Calculated properties

tetragonal VOF (P42/m) by r2SCAN+U => volume per atom 11 Å3/atom
orthorhombic Sc3Ti3Al2Ge2 (Pmm2) by GGA-PBE => total magnetic moment per atom 0.0 μB per atom
Cs4Nb2O7 (P-3m1) by r2SCAN+rVV10 => calculated energy band gap 4.3 eV
orthorhombic BaNbO2N (Pmc21) by GGA-PBE => calculated energy band gap 1.9 eV; vs lab value: BaNbO2N (alloy, Pm-3m): band gap 1.8 eV (optical absorption edge)
CoO2 (Pa-3) by r2SCAN+U => total magnetic moment per atom 0.0 μB per atom
EuCuTeF (P4/nmm) by r²SCAN => maximum on-site magnetic moment 6.76 μB, μ_0M 1.01 T, energy by which FM order is favored over the best competing order 0.0 meV per magnetic atom
orthorhombic Sr2Cu3O5 (Immm) by r²SCAN => current spin polarization along the optimal direction 0.0 %, maximal altermagnetic spin-splitting energy 0.00 eV, average altermagnetic (AM) splitting of opposite-spin bands 0.000 eV
cubic SrEuCrNbO6 (F-43m) by r²SCAN => volume per atom 12 Å3/atom
orthorhombic CrH2 (Pnma) by GGA-PBEsol => volume per atom 5 Å3/atom
Bi2B4O6Se3 (P-3) by r²SCAN => E_f -1.8 eV per atom
monoclinic LuZnScTe4 (C2/m) by r2SCAN+rVV10 => ρ_calc 6.18 g/cm^3, energy relative to competing phases 38 meV/atom, crystal binding energy relative to isolated atoms 4.11 eV per atom
Sc4Be3Ge4 (R3m) by r²SCAN => volume per atom 16 Å3/atom
RbPt2S3 (R-3m) by r²SCAN => bulk modulus B_0 36 GPa
hexagonal TcCo3 (P63/mmc) by r²SCAN => total magnetic moment per atom 0.0 μB per atom
cubic Ag3Al (Pm-3m), (211) facet by r²SCAN => γ_surf 1.1 J/m²
hexagonal Be2TiN2 (P63/mmc) by GGA-PBE => ρ_calc 4.08 g/cm^3, energy relative to competing phases 82 meV/atom, crystal binding energy relative to isolated atoms 5.80 eV per atom